Calculated properties

[DFT-PBEsol] Pt3SiGe4 [Pm]: density of states within about 0.2 eV of the Fermi level = 0.312 states/eV per atom, shear modulus (Hill average) = 39.85 GPa, Young's modulus (Hill average) = 108.5 GPa, Poisson's ratio (Hill average) = 0.361, longitudinal speed of sound in a polycrystal = 4.142 km/s, transverse speed of sound in a polycrystal = 1.931 km/s
[DFT-r2SCAN] ScRhSnAl4 [P4/mmm], (100) in-plane biaxial strain of -1%: density of states within about 0.2 eV of the Fermi level = 0.294 states/eV per atom, energy relative to the unstrained cell = 2.696 meV/atom, mean in-plane stress, positive in tension = -2.482 GPa
[DFT-HSE06] Ce2Pt4ZnSn3 [P-4m2], (110) in-plane biaxial strain of -2.25%: density of states within about 0.2 eV of the Fermi level = 0.410 states/eV per atom, spin polarisation near the Fermi level = 3.17 %, largest spin moment on one atom = 0.996 μB
[WC] Ti2WP2 [P4/mbm]: density of states within about 0.2 eV of the Fermi level = 0.570 states/eV per atom
[DFT (LDA)] FeCo2Ni [I-4m2], (001) in-plane biaxial strain of -1.6%: density of states within about 0.2 eV of the Fermi level = 1.042 states/eV per atom, mean Fermi velocity = 2.701 10⁵ m/s, spin polarisation near the Fermi level = -25.13 %, largest spin moment on one atom = 2.389 μB, magnetocrystalline anisotropy (positive for an easy axis) = 0.070 meV/atom, magnetocrystalline anisotropy per volume (positive for an easy axis) = 1.112 MJ/m³
[DFT (LDA)] Hf3N2 [R-3c]: density of states within about 0.2 eV of the Fermi level = 0.388 states/eV per atom
[DFT-r2SCAN] Fe7Co2 [P-3m1]: density of states within about 0.2 eV of the Fermi level = 0.436 states/eV per atom, spin polarisation near the Fermi level = -51.21 %, largest spin moment on one atom = 2.954 μB
[r2SCAN+rVV10] Ir2Ni [P-3m1]: density of states within about 0.2 eV of the Fermi level = 1.169 states/eV per atom, mean Fermi velocity = 4.275 10⁵ m/s
[v2-sregTM] Ag2SnSbSe4 [P2/m], (001) in-plane biaxial strain of -1.2%: density of states within about 0.2 eV of the Fermi level = 0.210 states/eV per atom
[DFT-PBEsol] Ti3Mo3CN2 [P31m], on the lattice of Zr3Ti3CN2: density of states within about 0.2 eV of the Fermi level = 0.420 states/eV per atom
[DFT-r2SCAN] Mn4Ni5 [I4/mmm] (remark: not the ground state): density of states within about 0.2 eV of the Fermi level = 0.604 states/eV per atom, spin polarisation near the Fermi level = -46.01 %, shear modulus (Hill average) = 69.76 GPa, Young's modulus (Hill average) = 177.5 GPa, elastic constant C11 = 255.5 GPa, elastic constant C12 = 53.14 GPa
[OFR2] VW2 [I4/mmm]: density of states within about 0.2 eV of the Fermi level = 0.447 states/eV per atom, mean Fermi velocity = 6.843 10⁵ m/s
[DFT (LDA)] CaLaGaGe [Amm2]: density of states within about 0.2 eV of the Fermi level = 0.507 states/eV per atom, mean Fermi velocity = 3.053 10⁵ m/s
[rMS-RPBEl] IrSi [Pm-3m], on the lattice of CoSi: density of states within about 0.2 eV of the Fermi level = 0.914 states/eV per atom, mean Fermi velocity = 3.985 10⁵ m/s
[DFT-HSE06] CuCo5 [Cmmm] (remark: doubtful: the cells may be in different spin or electronic states, so their differences needn't come from the stated change): density of states within about 0.2 eV of the Fermi level = 0.419 states/eV per atom, spin polarisation near the Fermi level = -54.19 %, largest spin moment on one atom = 2.059 μB
[DFT-PBEsol] Ti3Fe2Pd [P4/mmm], (001) in-plane biaxial strain of +3%: density of states within about 0.2 eV of the Fermi level = 0.895 states/eV per atom, energy relative to the unstrained cell = 16.71 meV/atom, mean in-plane stress, positive in tension = 5.855 GPa
[DFT (LDA)] Zr3Pt2Si4 [C2/m], biaxially strained by +1.5% in the (010) plane, cell otherwise fixed: density of states within about 0.2 eV of the Fermi level = 0.311 states/eV per atom
[rev-vdW-DF2] Fe3In [P63/mmc], moments aligned in the same direction: density of states within about 0.2 eV of the Fermi level = 0.624 states/eV per atom, spin polarisation near the Fermi level = -41.83 %, largest spin moment on one atom = 2.248 μB
[DFT-r2SCAN] Co3Pt [I4/mmm], -4.5% uniaxial strain along [001], other dimensions held: density of states within about 0.2 eV of the Fermi level = 0.894 states/eV per atom, spin polarisation near the Fermi level = -72.09 %, largest spin moment on one atom = 1.917 μB
[SCAN+rVV10] AgO2F [C2221]: density of states within about 0.2 eV of the Fermi level = 0.136 states/eV per atom
[DFT-r2SCAN] Ti2Cu3Ag3 [Pmm2]: density of states within about 0.2 eV of the Fermi level = 0.680 states/eV per atom
[DFT-PBEsol] Hg4SnSe2Te3 [Imm2]: density of states within about 0.2 eV of the Fermi level = 0.318 states/eV per atom
[DFT (LDA)] Sr2Ir4CuSb3 [P-4m2]: density of states within about 0.2 eV of the Fermi level = 0.546 states/eV per atom
[DFT (LDA)] FeAl [Pm-3m], +2% uniaxial strain along [110], other dimensions held: density of states within about 0.2 eV of the Fermi level = 1.159 states/eV per atom, mean Fermi velocity = 3.040 10⁵ m/s, spin polarisation near the Fermi level = -67.77 %, largest spin moment on one atom = 0.675 μB [experiment: unstrained FeAl (Pm-3m): ordered moment 0 μB (for Fe)]